Computed values

[DFT (PBEsol)] Fe3GaIn2 (space group P4/mmm, no. 123): volume = 14 Å³ per atom
[PET-OMat-S+D3(BJ) (machine-learned potential)] rhombohedral Se (space group R-3, no. 148), P = 4.5 GPa: volume = 22 Å³ per atom [measured: Se (R-3) at ambient pressure: volume = 27.51 Å³/atom (diffraction)]